Calculated properties

Yb3PbO (space group Pm-3m), Sc substituting for Yb, 16.7% Sc; HSEsol+SOC; DOS near E_F (about ±0.4 eV) 0.346 states/eV per atom
ordered Sn₀.₈₇₅Ge₀.₁₂₅S₀.₂₅Se₀.₅Te₀.₂₅ (space group I4mm); LDA; calculated bandgap energy 0.00 eV
Mg2Cu3P (space group P63/mmc); HISS; calculated bandgap energy 0.00 eV
AgAl (space group Pm-3m); r²SCAN; atomic volume 16.4 Å^3/atom [measured: AgAl (R-3m): volume = 17.18 Å³/atom (diffraction)]
CdAl₄Sb₄S (space group Cm), phosphorus-on-antimony substitution (PSb) (site 2 of 4), 1 out of 12; PET-OMat-S (machine-learned potential); substitutional energy -0.71 eV
TiCoPtAl (space group R3m), neutral antisite platinum on the cobalt sublattice (PtCo), cell size N_atoms = 32; PBEsol+DMFT; max. long-lived d moment (PM state) 1.165 μB; largest instantaneous d-shell magnetic moment 1.632 μB
Ag₉BS₆ (space group P1), neutral antisite boron on the sulfur sublattice (BS) (site 3 of 6), cell size N_atoms = 32; r²SCAN; mean outward relaxation of the nearest neighbours around the defect -0.242 Å; maximum host-atom displacement 0.797 Å
MgScNiCu (space group F-43m), neutral antisite nickel on the magnesium sublattice (NiMg), cell size N_atoms = 32; MGGAC; DOS near E_F (about ±0.4 eV) 0.647 states/eV per atom
Ni₈Sb (space group I4/mmm), (100) face, film thickness 11.3 Å; GGA-PBEsol; E_vac − E_F 4.66 eV
Fr₂MoOCl₅ (space group I4mm), (100) face, film thickness 10.9 Å; HSEsol; net magnetic moment μ 0.11 μB/atom
InAl3PAs3 (space group R3m), (11-20) surface, 6.1 Å film; LDA (remark: doubtful: it includes the strain energy of another functional's geometry); E_surf 0.94 J m⁻²
Rb2NiAs2 (space group Cmcm), neutral Rb vacancy (16-fold site), 30-atom cell; r²SCAN; mean outward relaxation of the nearest neighbours around the defect -0.056 Å; maximum host-atom displacement 0.328 Å